hcp Ar / PBE0-1/3 / calculated VBM–CBM gap: 11.76 eV [experiment: Ar (solid): band gap = 14.2 eV (ionization to conduction band bottom)]
GaAl₂Bi₃ (space group Pmn2₁), at the lattice parameters of GaAl₂Sb₃ / B1WC / calculated VBM–CBM gap: 0.45 eV
Cu₃BiSe₄ (space group P-43m) / HSE06 / calculated VBM–CBM gap: 0.00 eV
Zn₄SSe₂Te (space group Pmm2) / r²SCAN0 / calculated VBM–CBM gap: 3.07 eV
PdO2 (space group P63mc), +1% biaxial strain in the (0001) plane / HSE06+D3(BJ) / calculated VBM–CBM gap: 2.47 eV
Sr₃Zn₃Bi₂AsH₃ (space group R3) / HSE06 / calculated VBM–CBM gap: 1.45 eV
Mg₆GeO₈ (space group Fm-3m) / HSE06 / calculated VBM–CBM gap: 6.21 eV
AuCu₂Zn (space group P4/mmm) / HISS / calculated VBM–CBM gap: 0.00 eV
Rb₂MnCl₄Br₂ (space group I4/mmm), at the lattice parameters of K₂MnCl₄Br₂ / PBEsol+DMFT / calculated VBM–CBM gap: 1.50 eV
CaHgBr₂ (space group R-3m) / r²SCANh / calculated VBM–CBM gap: 4.14 eV
BeCN₂ (space group I-4m2) / PBE0-1/3 / calculated VBM–CBM gap: 6.48 eV
CaTe (space group Pm-3m), under an applied pressure of 1.5 GPa / HSE06 (remark: doubtful: the gap is so narrow that the bands may be crossed or inverted) / calculated VBM–CBM gap: 0.13 eV [experiment: CaTe (Fm-3m) at ambient pressure: optical gap = 4.1 eV]
K₂AgSbO₄ (space group I-4), at the lattice parameters of K₂NaSbO₄ / DSH / calculated VBM–CBM gap: 4.31 eV
LaRhPt (space group Imma) / HSE06 / calculated VBM–CBM gap: 0.00 eV
M'-LuTaO₄ (space group P2/c), +2.4% isotropic strain within the (100) plane / PBEsol / calculated VBM–CBM gap: 4.12 eV
Au₂Cu₂TiS₄ (space group I-42m), at the lattice parameters of Ag₂Cu₂TiS₄ / v2-sregTM / calculated VBM–CBM gap: 0.87 eV
Sr₃InPO₃ (space group P6₃/mmc) / BLYP+D3(BJ) (remark: doubtful: the gap is so narrow that the bands may be crossed or inverted) / calculated VBM–CBM gap: 0.06 eV
Ti3Cu (space group Pm-3n), on the lattice of Ti3Pd / LDA / calculated VBM–CBM gap: 0.00 eV
Rb4AuI2Cl (space group P2/m) / r²SCAN / calculated VBM–CBM gap: 3.73 eV
Ba3CaS4 (space group P4/mmm) / HSE06 / calculated VBM–CBM gap: 3.06 eV
Ba₂AgAuO₄ (space group C2/m) / HSE06 / calculated VBM–CBM gap: 2.14 eV
AgCd2InO4 (space group I-42m) / HISS / calculated VBM–CBM gap: 1.59 eV
WMo₂Pt (space group P4₂/mmc) / r²SCAN / calculated VBM–CBM gap: 0.00 eV
Ca3Al2As4 (space group C2/c), -1.2% biaxial strain in the (010) plane / HSE06 / calculated VBM–CBM gap: 1.67 eV